Computed values

Cs2Pb2Cl3Br3 (space group Pmm2) / HSE06@PBE / calculated smallest direct gap: 2.396 eV; vs experiment: CsPbBr1.5Cl1.5 (alloy, Pnma): band gap 2.6 eV (diffuse reflectance)
zinc blende GaAs, -1% biaxial strain in the (110) plane / PBE+D3 / lowest optical phonon at the zone centre (negative if imaginary): 266.7 cm⁻¹
ZrSi (space group F-43m), at 12 GPa / MS2 (remark: doubtful: the average over energy may be far from the value at the Fermi level itself, and can even change the other way) / density of states within about 0.2 eV of the Fermi level: 0.513 states/eV per atom
WMoSe4 (space group P-6m2), +0.5% biaxial strain in the (0001) plane / HSE06@PBE / calculated band gap: 1.19 eV; vs experiment: Mo0.5W0.5Se2 (monolayer, P63/mmc): optical gap 1.65 eV (monolayer, 12 K, photoluminescence)